crystal; symmetry; system; measured; functional; remark; result
tetragonal ClCuINa; P4/mmm; -; -; PET-MAD-S 1.6 (machine-learned potential); -; B0 35 GPa
orthorhombic AlIn₃N₆Y₂; Amm2; -; -; PET-MAD-S 1.6 (machine-learned potential); without LO-TO splitting; highest-frequency Γ mode without LO–TO splitting 655 1/cm
tetragonal Au₂NiO₄; I4₁/a; -; -; PBE; doubtful; N(E) within ~0.4 eV of EF 0.418 states/eV per atom
Cd3ZnS3Se; Pm; -; -; LDA; -; effective mass of electrons 0.12 m_e
cubic Ge₃N₄ (germanium nitride); I4̄3d; -; -; PBE; -; "lowest q = 0 optical phonon frequency ν_opt (minus sign if imaginary) 143.4 1/cm; relative permittivity εr (electronic contribution, averaged over directions) 5.881"
trigonal NiRh₂Ru; P3m1; -; -; MACE-MPA-0 (machine-learned potential); -; volume per atom 13.3 Å³/atom
Hf5NbC6; C2/m; +1.2% biaxial strain in the (001) plane; -; PBE; -; volume per atom 12.5 Å³/atom
trigonal Ga₃P₂Sb; P3m1; -; -; PET-OMat-S (machine-learned potential); -; volume per atom 23.7 Å³/atom
orthorhombic MgGeAs₂ (magnesium germanium arsenide); Pna2₁; -; -; PBEsol; -; harmonic average of the effective mass of holes over crystal directions 0.172 m_e
hexagonal B₂Ni₁₃Y₃; P6/mmm; biaxially strained by +1.5% in the (0001) plane; -; LDA (VWN); -; "N(E) within ~0.4 eV of EF 0.809 states/eV per atom; maximum local spin moment 0.000 μ_B"
NiO; -; sheet; -; PBEsol; -; vacuum work function 4.95 eV
cochromite (cobalt chromite); -; -; a = 8.332 Å (powder), density 5.14 g/cm³ (cubic); PBEsol; -; "cell parameter a 8.305 Å; mass density 5.263 g cm⁻³; mean nearest-neighbor separation 1.966 Å; minimum first-shell distance around Co 1.957 Å; maximum distance from Co to its first-shell neighbors 1.957 Å"